Task: estimate the DFT-PBEsol result for Sc2YLi3S3Te3 (#157) (-0.8% equibiaxial strain in (10-10)).
Answer: E_strain 0.793 meV/atom and mean biaxial stress (tension positive) -0.663 GPa

Task: estimate the DFT-PBEsol result for CoFe3Nb2 (#166).
Answer: formation energy per atom -0.2 eV/atom

Task: estimate the DFT-PBEsol result for W4AlC2As (P-6m2).
Answer: formation energy per atom 0.1 eV/atom

Task: estimate the hybrid DFT (HSE06) result for Ag2BaSi2 (#139) (-2% equibiaxial strain in (110)).
Answer: lowest ω_opt(Γ) (< 0 if imaginary) 69.99 cm^-1

In experiments on Ir (Fm-3m), the C44 is 256 GPa (fcc, 298 K), the Poisson's ratio is 0.26 (fcc, 293 K), the longitudinal speed of sound is 5380 m/s, or 5.38 km/s (fcc, 293 K), the transverse speed of sound is 3050 m/s (fcc) and the Debye temperature is 425 K (fcc, 0 K).
Q: What does DFT-PBEsol give for fcc Ir (Fm-3m)?
A: The C44 is 285.1 GPa, the Poisson's ratio from the Hill-averaged bulk and shear moduli is 0.243, the polycrystalline longitudinal sound velocity is 5.614 km/s, the polycrystalline shear wave velocity is 3.271 km/s and the θ_D from the mean sound velocity is 447.4 K.

Q: What does SevenNet-0 (machine-learned potential) give for AgGeSiAs3 (#1)?
A: The cell volume per atom is 24 Å³/atom.

Q: What does N12 give for NbTaLu2O8 (#82) (remark: doubtful: it includes the strain energy of another functional's geometry)?
A: The mixing energy relative to LuNbO4 and LuTaO4 in the I41/a structure is 0.118 meV/atom.

Q: What does DFT (r2SCAN) give for ordered Sn0.5Ge0.5O2 (#47) (+1.5% [100] uniaxial strain)?
A: The E_strain is 2.606 meV/atom and the longitudinal stress in uniaxial tension (+) or compression (−) is 5.116 GPa.

Task: estimate the optB88-vdW result for Al3Hf4 (#191).
Answer: formation energy per atom -0.4 eV/atom

Task: estimate the DFT-PBEsol result for Ga4PAsSb2 (R3m) (at 1.5 GPa).
Answer: cell volume per atom 24 Å³/atom

Task: estimate the HSE06+D3(BJ) result for HgSrAsI (#166).
Answer: theoretical band-gap energy 0.2 eV

Q: What does PET-OMat-S (machine-learned potential) give for LaAl4AgS8 (R3m)?
A: The formation energy per atom is -1.1 eV/atom.

Experiment gives MgO (phase not stated) a band gap of 7.8 eV (bulk value, approximate).
Task: estimate the rSCAN result for magnesium oxide (#136).
Answer: theoretical band-gap energy 4.1 eV

As measured, AlPO4 (C2221) has a density of 2.28 g/cm³ (orthorhombic (pseudotetragonal), calculated from X-ray cell) and a = 7.103, b = 7.096, c = 7.011 Å (orthorhombic alpha-cristobalite type, C2221 setting, powder XRD, on the paper's own axes).
Q: What does DFT (r2SCAN) give for low-cristobalite AlPO4 (C2221)?
A: The volumetric mass density is 2.300 g/cm³, the average nearest-neighbor distance is 1.562 Å, the lattice parameter along the a axis is 7.092 Å, the lattice parameter b is 7.104 Å, the unit cell dimension c is 6.990 Å and the average nearest-neighbor distance around Al (CN = 4) is 1.739 Å.

Q: What does PET-OMat-S (machine-learned potential) give for LaSiAl (P63/mmc)?
A: The cell volume per atom is 23 Å³/atom.

Task: estimate the DFT (r2SCAN) result for Sn2Cu5Ni (#38).
Answer: EPC constant λ 0.329 and average distance an electron travels between collisions at 300 K 10.37 nm

Task: estimate the DFT-PBEsol result for Ti3Cu2NiGaAl2 (Amm2).
Answer: bulk modulus B_0 144 GPa

Measurements on CdSe (P63mc) find a volume of 28.05 Å³/atom (diffraction).
Task: estimate the r²SCAN+D3(BJ) result for cadmium selenide (#154).
Answer: cell volume per atom 24 Å³/atom

Q: What does DFT-PBEsol give for PdTl2Cl3Br (#38) (+1.6% [001] uniaxial strain)?
A: The E_strain is 0.423 meV/atom and the longitudinal stress in uniaxial tension (+) or compression (−) is 0.289 GPa.

Q: What does DFT-PBEsol give for ordered La2Se2.5S0.5 (#6)?
A: The electron band mass is 0.52 m_0.

Task: estimate the DFT (r2SCAN) result for cobalt(II) selenide (#194).
Answer: ρ_ab (phonon-limited, 300 K) 41.49 μΩ-cm, ρ_c (phonon-limited, 300 K) 20.79 μΩ-cm, EPC constant λ 0.536 and average distance an electron travels between collisions at 300 K 3.803 nm

Task: estimate the SevenNet-l3i5 (machine-learned potential) result for Fe2YSi2 (#139).
Answer: lowest ω_opt(Γ) (< 0 if imaginary) 142.6 cm^-1

Q: What does PET-OMat-S (machine-learned potential) give for Re3Si4 (#139) (at the lattice parameters of Mn3Si4)?
A: The lowest ω_opt(Γ) (< 0 if imaginary) is 101.2 cm^-1.

Task: estimate the DFT (LDA) result for PbTiCa2O6 (#225).
Answer: electron band mass 0.39 m_0